[WC] tetragonal LiO (lithium oxide) [P42/mnm, no. 136]: computed band gap = 3.17 eV; vs measured: LiO (P63/mmc): optical gap 3.0 eV (powder, 295 K, UV/Vis diffuse reflectance)
[GFN1-xTB (tight binding)] orthorhombic Al3P2As [Imm2, no. 44]: volume per atom = 21.4 A^3/atom
[PBEsol] CrNiP [P-62m]: DOS within ~0.4 eV of E_F = 0.900 states/eV per atom, near-E_F spin polarization = -4.38 %, maximum zone-centre vibrational frequency of the computational cell = 436.9 cm⁻¹, max. atomic spin moment m_s = 0.998 μ_B
[PBEsol] A15 Ti3Ir, +1.2% biaxial strain in the (001) plane: volume per atom = 15.3 A^3/atom; vs measured: unstrained Ti3Ir (Pm-3n): volume 15.64 Å³/atom (diffraction)
[LDA] cubic VO2 (vanadium oxide) [Fm-3m, no. 225] (remark: without LO-TO splitting): maximum zone-center phonon frequency (no LO-TO splitting) = 589 cm⁻¹; vs measured: VO2 (low-temperature phase, P21/c): highest zone-centre phonon 710 cm⁻¹ (infrared-active, E perpendicular to a_m, infrared spectroscopy)
[HSE06] rhombohedral intermetallic Mo2Cr3Fe [R-3m, no. 166] (remark: without LO-TO splitting): maximum zone-center phonon frequency (no LO-TO splitting) = 358 cm⁻¹
[PBEsol] tetragonal YAg3P (yttrium silver phosphide) [P4mm, no. 99]: ab-plane ρ × λ = 15.39 10⁻¹⁶ Ω m², c-axis resistivity scaling figure of merit (ρ_0λ) = 17.71 10⁻¹⁶ Ω m², ν (Hill average) = 0.345, longitudinal sound velocity v_l (polycrystalline) = 4.317 km/s, aggregate shear-wave velocity V_S = 2.100 km/s, Debye temperature from elastic constants = 263.6 K
[PBEsol] tetragonal Ca2H2BrI [P4mm, no. 99]: computed direct band gap = 3.516 eV